First-principles data

Formula; Symmetry; System; Method; Remark; Result; experiment
Al2GaSb3; P3m1, #156; -; GLLB-SC; -; average electron effective mass 0.06 mₑ; -
BeCl2; P-3m1, #164; -; GW (G₀W₀@PBE); -; calculated band gap 8.05 eV; -
SnGe3Si2N8; Pm, #6; -1% strain applied along the [100] axis; HSE06@PBE; -; calculated direct gap Eg,dir 3.614 eV; -
Mg5Zn3S8; R3m; at 2.5 GPa; DFT-PBE; -; harmonic average of the effective mass of holes over crystal directions 0.937 mₑ; -
InScO3; P63/mmc, #194; at the lattice parameters of ScGaO3; DFT-PBEsol; -; calculated direct gap Eg,dir 3.050 eV; -
NaCl-type LaS; -; -; DFT-r2SCAN; -; "DOS within ~0.2 eV of EF 0.545 states/eV per atom; average Fermi velocity 7.367 10⁵ m/s"; -
fcc Ir; Fm-3m, #225; -; vdW-DF; -; "DOS within ~0.2 eV of EF 1.022 states/eV per atom; average Fermi velocity 7.331 10⁵ m/s; G_VRH 186.0 GPa; polycrystalline Young's modulus (Hill) 464.9 GPa; single-crystal elastic constant C11 493.4 GPa; single-crystal elastic constant C12 217.7 GPa"; shear modulus 210 GPa (fcc, 298 K, annealed), Young's modulus 517 GPa (fcc, 293 K, static), C11 580 GPa (single crystal, 300 K), C12 242 GPa (single crystal, 300 K)
AsSbSTe2; -; sheet, +3% in-plane biaxial strain; LAK; doubtful; CBM depth below vacuum 5.40 eV; -
Sr2SCl2; Ibam; -; DFT-PBE; -; V/N 33.9 Å3/atom; -
SnMgLi2; P63/mmc, #194; -; PET-MAD-S 1.6 (machine-learned potential); -; V/N 21.6 Å3/atom; -
tetragonal TiPbO3; P4mm, #99; (001)-plane biaxial strain: +2.4%; DFT-PBEsol; doubtful; ⟨σ∥⟩ (tension positive) 4.723 GPa; -
Zn2SSe; P-4m2, #115; -; DFT-PBEsol; -; energy relative to the P3m1 phase -5.76 meV atom⁻¹; -
HfZrC2O8; I-4m2; -; DFT-PBE; doubtful: the k-points may have missed a band edge, or a crossing of bands; harmonic average of the effective mass of holes over crystal directions 2.165 mₑ; -
CrV; Pm-3m, #221; -; DFT-PBEsol; -; "density 7.182 g/cm³; mean nearest-neighbour distance 2.491 Å; lattice constant a 2.876 Å; Cr-site bond length averaged over the 8 nearest neighbours 2.491 Å"; -
Pb4SeSTe2; P2/m, #10; -; HSEsol; -; calculated direct gap Eg,dir 0.777 eV; -
defect chalcopyrite In2ZnSe4; -; (001)-plane biaxial strain: +2%; HSE06+D3(BJ); -; calculated band gap 1.95 eV; unstrained In2ZnSe4 (thiogallate, I-4): band gap 1.74 eV (300 K, indirect, optical)
Al4AsP3; P-43m, #215; -; PET-MAD-S 1.6 (machine-learned potential); -; min. optical phonon freq. at Γ (imag. as negative) 125.8 cm⁻¹; -
ZrTiN2; P4/mmm; -; DFT (LDA); -; V/N 10.4 Å3/atom; -
Y2TeO6; R-3, #148; at the lattice parameters of La2TeO6; DFT-PBEsol; -; "mean nearest-neighbour distance 1.989 Å; Y-site bond length averaged over the 3 nearest neighbours 2.216 Å"; -
Ti4STe7; Pm; on the lattice of Mo4STe7; rev-vdW-DF2; -; calculated band gap 0.00 eV; -
Hf7CN6; R-3m, #166; (0001)-plane biaxial strain: -2%; DFT-r2SCAN; -; out-of-plane strain normal to (0001) 1.628 %; -
rhombohedral CsGeCl3; R3m; +1.5% biaxial strain in the (0001) plane; HSE06@PBE; -; calculated direct gap Eg,dir 2.912 eV; -
YCI; -; sheet; DFT (LDA); -; calculated band gap 0.00 eV; -
TiGe2O6; C2, #5; at the lattice parameters of TiSi2O6; DFT-HSE06; -; calculated band gap 6.02 eV; -
Ga2InP3; Cm, #8; +1.5% strain applied along the [100] axis; DFT-PBEsol; -; "harmonic average of the effective mass of holes over crystal directions 0.227 mₑ; strain energy per atom 1.623 meV atom⁻¹; uniaxial stress σ (positive in tension) 1.668 GPa"; -
CuAlTi2O6; R3; -; DFT-PBE; -; "single-crystal elastic constant C33 280.8 GPa; single-crystal elastic constant C44 63.47 GPa"; -
Ge3Si3N8; P-6; -0.75% biaxial strain in the (0001) plane; HSE06@PBE; -; calculated band gap 4.65 eV; -
ZnCdSSe; Pmm2, #25; pressure: 0.5 GPa; DFT-PBEsol; -; "lattice constant a 3.991 Å; cell length b 4.044 Å; lattice parameter c 5.774 Å; density 5.146 g/cm³; mean nearest-neighbour distance 2.414 Å; shortest center-to-vertex distance in the Se coordination polyhedron 2.437 Å"; -
TiMoSe4; P-3m1; -; r2SCAN+rVV10; -; V/N 21.1 Å3/atom; -
CsCl-type LiHg; Pm-3m; -; PBE+D3(BJ); -; "DOS within ~0.2 eV of EF 0.290 states/eV per atom; average Fermi velocity 12.01 10⁵ m/s"; -
ZnMn6Si4; R-3m, #166; -; DFT-PBE; -; enthalpy of formation -0.15 eV atom⁻¹; -
PtSnS4; P3m1, #156; -; DFT (LDA); -; average electron effective mass 0.53 mₑ; -